First-principles data

r²SCAN run on Rb2CeO3 [#12] finished: volume = 19.2 Å³/atom
r²SCAN run on Ba5Sc6O14 [#36] finished: volume = 18.4 Å³/atom
r²SCAN run on Cu2HgO4 [#2] finished: volume = 13.2 Å³/atom
r²SCAN run on Ta5Ge3B [P63/mcm] finished: volume = 15.1 Å³/atom
r²SCAN run on KCuTe [#194] finished: volume = 28.7 Å³/atom; vs experiment: volume 28.57 Å³/atom (diffraction)
r²SCAN run on Rh3Pb2Sb [#63] finished: volume = 20.1 Å³/atom
GGA-PBEsol run on Nb8Ni2PdSb4 [#121] finished: volume = 17.7 Å³/atom
r2SCAN+U run on NaPr2MnTi2O9 [#1] finished: volume = 11.7 Å³/atom
r2SCAN+U run on Ni2FeO4 [#227] finished: volume = 10.1 Å³/atom
r²SCAN run on BaPt2SnSb [#11] finished: volume = 24.2 Å³/atom
r²SCAN run on Mn3GaN [Pm-3m] finished: volume = 12.7 Å³/atom; vs experiment: volume 11.85 Å³/atom (diffraction)
r²SCAN run on olivine-type LiNiAsO4 finished: volume = 10.5 Å³/atom
r²SCAN run on MnAl3 [I4/mmm] finished: volume = 14.4 Å³/atom
r2SCANh run on CaMg8Hg3S12 [#1] finished: volume = 23.9 Å³/atom
r²SCAN run on LuMn2Ge2 [#139] finished: volume = 17.5 Å³/atom
r2SCAN+rVV10 run on PNF2 [#36] finished: volume = 13.2 Å³/atom; vs experiment: volume 14.20 Å³/atom (diffraction)
r²SCAN run on Mn3Al10 [P63/mmc] finished: volume = 14.8 Å³/atom
r2SCAN+U run on La2FeGaO6 [#14] finished: volume = 12.0 Å³/atom
r2SCAN+rVV10 run on spinel ZnFeCrO4 [#74] finished: volume = 10.4 Å³/atom
r2SCAN+rVV10 run on In8MoAs7S32 [#82] finished: volume = 25.4 Å³/atom
r²SCAN run on ordered Hf0.75Ti0.25C [#221] finished: volume = 12.0 Å³/atom
r2SCAN+rVV10 run on YCoSn [Pnma], no spin finished: volume = 19.8 Å³/atom
HSE run on Ba2Cd(BO3)2 [#12] finished: volume = 13.7 Å³/atom
r²SCAN run on Zr3Si [P42/n] finished: volume = 20.7 Å³/atom